Calculated properties

When a (10-10)-oriented surface of CsTaTe3 (space group P6_3/mmc, #194) (20.7 Å film) is calculated with GGA-PBEsol, the surface energy is 0.11 J/m2.
We ran GGA-PBEsol on Ca(Sb) (q = 0) in CaMn2Sb2 (space group P-3m1, #164) (under -2.4% of biaxial strain in the (0001) plane (on the ordered crystal's own axes), 30-atom cell) and found that its mean outward shift of the defect site's first shell of neighbours is -0.313 Å and its largest shift of a host atom is 0.569 Å.
When Cl substituting for Se in trigonal Se (space group P3221) (1 in 27) is calculated with PBE+D3 (remark: doubtful: it includes the strain energy of another functional's geometry), the substitution energy is 0.25 eV.
When a (100)-oriented surface of anti-K2NiF4-type Sr4Sb2O (12.3 Å film) is calculated with PBE+D4, the work function is 2.84 eV.
When Bi(Te) (site 4 of 4) in WSeTe (space group P3m1, #156) (25% Bi) is calculated with GGA-PBE, the calculated gap between filled and empty levels is 0.000 eV.
We ran PBEsol+D3(BJ) on a (010)-oriented surface of CaMgSi (space group Pnma, #62) (11.0 Å film) (remark: doubtful: the gap is so narrow that the bands may be crossed or inverted) and found that its calculated band gap is 0.13 eV. Experimentally, bulk CaMgSi (Pnma) has a band gap of 0.26 eV (photoemission).
We ran PBE+D3(BJ) on W2MoS3Se3 (space group Cm) and found that its calculated band gap is 0.86 eV.
When GaAs is calculated with DFT-LDA, the calculated band gap is 0.43 eV. In experiments on it, the band gap is 1.35 eV (direct).
We ran GGA-PBEsol on a (0001)-oriented surface of Li2MnO2 (space group P-3m1, #164) (10.5 Å film) and found that its mean distance to the nearest neighbour is 1.995 Å, its distance between the film's outermost nuclei is 9.062 Å and its shortest distance between two atoms is 1.934 Å.
We ran PW91 on a (010)-oriented surface of TiMo (space group Cmmm, #65) (11.7 Å film) and found that its density of states at the Fermi level is 1.171 states/eV per atom.
We ran DFT-LDA on Cd3STe2 (space group P31m) and found that its formation energy is -0.44 eV/atom.
When TiWCN (space group P3m1, #156) is calculated with MACE-MPA-0 (machine-learned potential), the shear modulus (Hill average) is 75.70 GPa, the Young's modulus (Hill average) is 209.2 GPa, the elastic constant C11 is 502.7 GPa, the elastic constant C12 is 199.6 GPa, the elastic constant C13 is 179.7 GPa and the elastic constant C33 is 524.9 GPa.
When Fe2CoNi (space group P4/mmm, #123) is calculated with GGA-PBEsol, the magnetic moment is 1.34 μB/atom.
We ran GGA-PBEsol on monoclinic Ga2O3 and found that its calculated band gap is 1.91 eV. Experimentally, it has a band gap of 4.8 eV.
We ran HSE06@PBE on Bi2SO5 (space group Aem2, #39) and found that its calculated widest gap near the Fermi level is 3.908 eV and its calculated gap between filled and empty levels is 3.908 eV.
When Ga substituting for Al in A15 Mo3Al (space group Pm-3n) (1 in 8) is calculated with GGA-PBE, the density of states within about 0.4 eV of the Fermi level is 0.456 states/eV per atom.
When a neutral Ge-on-Si antisite (site 1 of 2) in GeSi3O8 (space group C2) (24-atom cell, from the pure elements) is calculated with GGA-PBE (remark: doubtful: it includes the strain energy of another functional's geometry), the formation energy is 3.70 eV.
We ran vdW-DF-cx on B(C) in CaCdC2O6 (space group R-3, #148) (1 in 8) and found that its net spin moment of the cell is 0.999 μB and its largest spin moment on one atom is 0.203 μB.
When the (11-20) surface of SnGe5 (space group P3m1) (6.3 Å film, hydrogen-capped) is calculated with GGA-PBE, the distance between the film's outermost nuclei other than H is 4.355 Å and the shortest distance between two atoms other than H is 2.476 Å.
We ran BLYP on a (11-20)-oriented surface of GeBiTe2 (space group R-3m, #166) (6.2 Å film) and found that its work function is 4.16 eV.
We ran HSEsol on ScAlN2 (space group P4/mmm, #123) and found that its calculated band gap is 1.73 eV.
We ran r2SCAN0 on Mg(In) in InGaAlP3 (space group P3m1, #156) (under +1% of biaxial strain in the (0001) plane (on the ordered crystal's own axes), 1 in 4) (remark: doubtful) and found that its net spin moment of the cell is 0.000 μB and its largest spin moment on one atom is 0.000 μB.
We ran GGA-PBEsol on CoAl2 (space group P-3m1, #164) and found that its formation energy is -0.21 eV/atom.
When a (110)-oriented surface of Na2BrCl (space group P4/mmm, #123) (11.5 Å film) is calculated with GGA-PBEsol, the surface energy is 0.14 J/m2.